PET-OMat-S+D3(BJ) (machine-learned potential) gives AgCuP$_2$N$_4$ (P222$_1$) (m/n superlattice, m = 2, n = 2) an arithmetic mean of the Voigt and Reuss shear moduli of 78.94 GPa, an E$_{VRH}$ of 208.1 GPa, a Hill-averaged Poisson ratio of 0.318, a v$_L$ (polycrystal) of 7.114 km s⁻¹, a speed of sound (shear waves, polycrystal) of 3.675 km s⁻¹ and a Debye temperature from elastic wave velocities of 563.4 K. PET-MAD-S 1.6 (machine-learned potential) predicts that Zr$_6$GeBi$_2$ (P-6) has an arithmetic mean of the Voigt and Reuss shear moduli of 41.22 GPa, an E$_{VRH}$ of 109.3 GPa, an elastic stiffness c11 of 154.4 GPa, an elastic stiffness c12 of 77.69 GPa, an elastic stiffness c13 of 86.59 GPa and an elastic stiffness c33 of 131.3 GPa. SevenNet-l3i5 (machine-learned potential) predicts that Sn$_2$NiCdN$_4$ (P222$_1$) (m/n superlattice, m = 2, n = 2) has an arithmetic mean of the Voigt and Reuss shear moduli of 35.86 GPa, an E$_{VRH}$ of 98.01 GPa, a Hill-averaged Poisson ratio of 0.366, a v$_L$ (polycrystal) of 5.098 km s⁻¹, a speed of sound (shear waves, polycrystal) of 2.341 km s⁻¹ and a Debye temperature from elastic wave velocities of 320.3 K. MACE-MPA-0 (machine-learned potential) predicts that Li$_2$SrO$_2$ (I4$_1$/amd) has an arithmetic mean of the Voigt and Reuss shear moduli of 36.28 GPa, an E$_{VRH}$ of 90.81 GPa, an elastic stiffness c11 of 99.64 GPa, an elastic stiffness c12 of 17.95 GPa, an elastic stiffness c13 of 44.33 GPa and an elastic stiffness c33 of 168.3 GPa. PET-MAD-S 1.6 (machine-learned potential) predicts that MgSiAsP (I212121) (1 + 1 superlattice) has an arithmetic mean of the Voigt and Reuss shear moduli of 33.95 GPa, an E$_{VRH}$ of 86.97 GPa, a Γ-point frequency of the computational cell's topmost phonon branch of 450.6 cm^-1, a Hill-averaged Poisson ratio of 0.281, a v$_L$ (polycrystal) of 6.130 km s⁻¹ and a speed of sound (shear waves, polycrystal) of 3.384 km s⁻¹. GGA-PBEsol predicts that AgGaSeS (Pmm2) (3 + 3 superlattice) has an arithmetic mean of the Voigt and Reuss shear moduli of 19.92 GPa, an E$_{VRH}$ of 54.27 GPa, a Hill-averaged Poisson ratio of 0.362, a v$_L$ (polycrystal) of 4.167 km s⁻¹, a speed of sound (shear waves, polycrystal) of 1.936 km s⁻¹ and a Debye temperature from elastic wave velocities of 229.8 K. r2SCAN meta-GGA predicts that Cu$_3$CoCd$_2$Mg$_2$ (P4/mmm) (m/n superlattice, m = 2, n = 2) (remark: doubtful) has an arithmetic mean of the Voigt and Reuss shear moduli of 41.93 GPa, an E$_{VRH}$ of 107.9 GPa, an elastic stiffness c11 of 162.7 GPa, an elastic stiffness c12 of 19.43 GPa, an elastic stiffness c13 of 71.91 GPa and an elastic stiffness c33 of 108.3 GPa. GGA-PBEsol predicts that wurtzite gallium(III) arsenide has an arithmetic mean of the Voigt and Reuss shear moduli of 42.78 GPa, an E$_{VRH}$ of 106.6 GPa, an elastic stiffness c11 of 132.9 GPa, an elastic stiffness c12 of 45.25 GPa, an elastic stiffness c13 of 29.14 GPa and an elastic stiffness c33 of 155.1 GPa. As measured, GaAs (F-43m) has a shear modulus of 46.6 GPa and a Young's modulus of 117 GPa.